Computed values

[PET-MAD-S 1.6 (machine-learned potential)] Mg2ZnS2Se (Cm) (remark: without LO-TO splitting): highest optical phonon frequency at Γ = 352 cm-1
[GW (G₀W₀@PBE)] tetragonal ZrO₂, (110) plane strained biaxially by +1.5%, remaining dimensions unchanged: calculated lowest direct bandgap = 5.519 eV [lab value: ZrO2 (tetragonal, P42/nmc): smallest direct gap 5.87 eV (film, nanostructure, 5 nm layers in Al2O3 nanolaminate, Al2O3 absorption subtracted, optical transmission and reflection)]
[DFT-PBEsol] tetragonal Al₂Ni₉Nb (No. 123), uniaxial [100] strain of +1.5%, laterally clamped: ΔE vs. the undeformed cell = 2.070 meV atom⁻¹, uniaxial tensile stress (negative in compression) = 4.376 GPa
[DFT-PBE] orthorhombic VTiB (No. 62): magnetization M = 0.00 μB/atom
[DFT-PBEsol] cubic MgCe (No. 221), uniaxial [001] strain of +2.4%, laterally clamped: mean Fermi speed = 0.881 10⁵ m/s, ΔE vs. the undeformed cell = 2.615 meV atom⁻¹, uniaxial tensile stress (negative in compression) = 1.098 GPa
[DFT-PBE] CdTiO3 (R3c): average volume per atom = 11.7 Å³/atom [lab value: CdTiO3 (Pna21): volume 11.03 Å³/atom (diffraction)]
[MS2] Mo₄Se₇S, two-dimensional (2D) nanosheet, under an in-plane biaxial strain of -1% (remark: doubtful): EA = 3.75 eV
[DFT-PBE] rhombohedral PdPt₄ (No. 166): lowest zone-center optical phonon frequency (negative if imaginary) = 37.29 cm-1
[MS2] TiZrSe₄, two-dimensional (2D) nanosheet (remark: doubtful): WF = 5.39 eV
[DFT (r2SCAN)] trigonal ZnCdO₂ (No. 156): formation energy per atom = -1.37 eV per atom
[DFT-PBEsol] rhombohedral AlFeLa₂O₆ (No. 148), under biaxial strain of -1.6% in the (0001) plane (remark: doubtful: the run may have ended in a false, metastable or unconverged electronic or spin state): electronic density of states near the Fermi level (within about 0.2 eV) = 0.474 states/eV per atom, spin polarization ratio near the Fermi energy = -100 %, max. atomic spin moment m_s = 0.874 μB, ΔE vs. the undeformed cell = 6.563 meV atom⁻¹
[DFT (LDA)] monoclinic Ga₂Al₂SiO₈ (No. 12), +0.8% strain applied along the [100] axis: calculated lowest direct bandgap = 3.315 eV
[DFT-PBEsol] A-type Sc₂O₃, +1.2% strain applied along the [112̄0] axis: ΔE vs. the undeformed cell = 0.068 meV atom⁻¹, uniaxial tensile stress (negative in compression) = 0.302 GPa
[SevenNet-0 (machine-learned potential)] trigonal NiCoRuGe₆ (No. 156): average volume per atom = 16.1 Å³/atom
[PBE+U] monoclinic Al₃NiO₆ (No. 7): lattice parameter along the a axis = 5.258 Å, unit-cell parameter b = 4.852 Å, cell parameter along the c axis = 7.081 Å, ∠(a, c) of the conventional cell = 95.70 deg
[PBE+D3(BJ)] trigonal PbSiN₂ (No. 156), under biaxial strain of +1% in the (0001) plane: average volume per atom = 15.3 Å³/atom
[HSE06@PBE] M'-type TaYO₄, under biaxial strain of -1% in the (010) plane: calculated bandgap = 5.97 eV [lab value: TaYO4 (P2/c): optical gap 5.1 eV (at an unstated temperature, from absorption and luminescence, on a powder)]
[SCAN] tetragonal SnCdS₂ (No. 99) (remark: doubtful): electronic density of states near the Fermi level (within about 0.2 eV) = 0.071 states/eV per atom
[SevenNet-0 (machine-learned potential)] orthorhombic Ag₂RbI₃ (No. 63): K_0 = 8 GPa
[DFT-PBE] Be3Zn3SSe5 (P3m1): calculated bandgap = 2.14 eV
[MACE-MPA-0 (machine-learned potential)] trigonal Al₆NP₂As₃ (No. 156): formation energy per atom = -0.52 eV per atom
[GW (G₀W₀@PBEsol)] tetragonal SnHf₃O₈ (No. 115): calculated lowest direct bandgap = 4.322 eV
[DFT-PBE] orthorhombic MoCrO₆ (No. 38): calculated bandgap = 0.00 eV
[MS2] orthorhombic Co₃Mo₃Ta₂ (No. 38), pressurized to 10 GPa: electronic density of states near the Fermi level (within about 0.2 eV) = 1.123 states/eV per atom